Simulation summary

Formula  Symmetry  System  Method  Remark  Result  expt.
Zn₃SSeTe  P3m1, #156  -  Stillinger-Weber (force field)  -  elastic constant C44 28.25 GPa; Poisson's ratio (Hill average) 0.331; longitudinal speed of sound in a polycrystal 5.276 km/s; transverse speed of sound in a polycrystal 2.653 km/s; elastic Debye temperature 307.9 K  -
ScVBr6  P-31m  +2% uniaxial strain along [1-100]  LDA  -  density of states within about 0.2 eV of the Fermi level 0.779 states/eV per atom; spin polarisation near the Fermi level 100 %; largest spin moment on one atom 1.757 μB  -
CrFe4B2Si  I4/mcm  -  GGA-PBE  -  net moment 0.77 μB/atom  -
ordered Hg₀.₅Cd₀.₅Se₀.₅Te₀.₅  Pmm2, #25  -  Stillinger-Weber (force field)  without LO-TO splitting  top optical phonon 232 cm-1  -
B2 CoGa  Pm3̄m, #221  ε_[110] = -1.2%, uniaxial  GGA-PBE  without LO-TO splitting  top optical phonon 234 cm-1  -
scandium dihydride (ScH₂)  Fm3̄m, #225  keeping the TiH₂ lattice  GGA-PBE  -  mean distance to the nearest neighbour 1.915 Å; mean distance from the Sc site to its 8 nearest neighbours 1.915 Å  -
Cu2GaAlO4  P-3m1  +1% uniaxial strain along [11-20], other dimensions held  GGA-PBEsol  -  lowest optical phonon at the zone centre (negative if imaginary) 61.33 cm⁻¹; mean electronic relative permittivity 5.760; long-wavelength refractive index (mean over directions) 2.400  -
IrPt₂  Immm, #71  -  PET-OMat-S (machine-learned potential)  -  energy of formation 0.08 eV/atom  -
Ta₆WB₇  C2/m, #12  -  r²SCAN  -  volume 11.9 Å³/atom  -
ordered Mg₀.₅Cd₀.₅Co₂O₄  F4̄3m, #216  -  revPBE  doubtful: it includes the strain energy of another functional's geometry  energy of formation -1.11 eV/atom  -
TiVGe₂  Cmmm, #65  keeping the TiNbGe₂ lattice  GGA-PBEsol  -  mean distance to the nearest neighbour 2.594 Å; mean distance from the V site to its 12 nearest neighbours 2.837 Å  -
Li₂BaTa₂O₇  I4/mmm, #139  ε_[110] = +1.5%, uniaxial  r²SCAN  -  mean transverse strain -0.580 %  -
CsTlBrF₂  Imm2, #44  -  PBEsol+D3(BJ)  doubtful: it includes the strain energy of another functional's geometry  energy of formation -2.05 eV/atom  -
BaLi₂Se₂  I4/mmm, #139  -  WC  -  elastic Debye temperature 277.6 K  -
Mn2VSbSe5  -  sheet  GGA-PBE  -  density of states within about 0.2 eV of the Fermi level 0.512 states/eV per atom; spin polarisation near the Fermi level 58.01 %; largest spin moment on one atom 4.050 μB  -
KScTi2O6  Pmm2  at 5 GPa  GGA-PBEsol  -  calculated smallest direct gap 3.113 eV  -
ordered Rb₀.₅Na₀.₅F  R3̄m, #166  -  SevenNet-0+D3(BJ) (machine-learned potential)  -  energy of formation -2.70 eV/atom  -
ordered BaZr₀.₅Ti₀.₅O₃  Pmm2, #25  ε_[100] = +0.8%, uniaxial  GGA-PBEsol  -  longest distance from O to its first shell of neighbours 2.116 Å; mean transverse strain -0.193 %  -
aluminium niobate (AlNbO₄)  P4̄m2, #115  keeping the ScNbO₄ lattice  GGA-PBEsol  -  mean distance to the nearest neighbour 1.935 Å; mean distance from the Al site to its 4 nearest neighbours 1.942 Å  -
rock-salt lithium chloride  -  ε_[111] = -1%, uniaxial  BLYP  without LO-TO splitting  top optical phonon 125 cm-1  LiCl (Fm-3m): highest zone-centre phonon 201 cm⁻¹ (film, far-infrared transmission)
LaYAl₂O₆  I4̄2m, #121  ε_[100] = -2.4%, uniaxial  LDA  -  hole mass (harmonic mean over directions) 0.956 m_e  -
HfZrGe2O8  I-4  +1% biaxial strain in the (001) plane  HSE06@PBE  -  calculated smallest direct gap 5.842 eV  -
zinc-blende hafnium monocarbide  -  ε_[001] = +1.5%, uniaxial  GGA-PBE  -  volume 16.1 Å³/atom  -
3C-silicon carbide  F4̄3m, #216  (111) biaxial strain, ε = -0.5%  GGA-PBEsol  -  volume 10.3 Å³/atom  unstrained SiC (F-43m): volume 10.35 Å³/atom (diffraction)
gallium antimonide (GaSb)  -  -  GGA-PBEsol  -  volume 28.6 Å³/atom  -
rock-salt lanthanum arsenide  -  -  r²SCAN  -  volume 29.8 Å³/atom  volume 28.72 Å³/atom (diffraction)
Ge₃C₅  P4̄3m, #215  -  GW (G₀W₀@PBEsol)  -  calculated smallest direct gap 2.280 eV  -
MgHg3ZnTe5  Cm  -  HSE06@PBE  -  calculated smallest direct gap 0.887 eV  -
LaLuCO  R3m  -1.5% uniaxial strain along [0001]  r²SCAN  -  volume 16.4 Å³/atom  -
ordered W₀.₅Mo₀.₅O₃  P4mm, #99  pressurized to 9 GPa  PET-MAD-S 1.6 (machine-learned potential)  -  lowest optical phonon at the zone centre (negative if imaginary) -159.0 cm⁻¹  -
Zr₂Nb₃N₅  R3̄m, #166  -  PET-OMAD-S (machine-learned potential)  without LO-TO splitting  top optical phonon 554 cm-1  -
ordered Mo₀.₃₇₅W₀.₆₂₅N  P3̄m1, #164  -  PET-OMat-S (machine-learned potential)  doubtful: the cells may differ in a second way, such as a distortion that only some of them made, so their differences needn't come from the stated change  energy of formation -0.36 eV/atom  -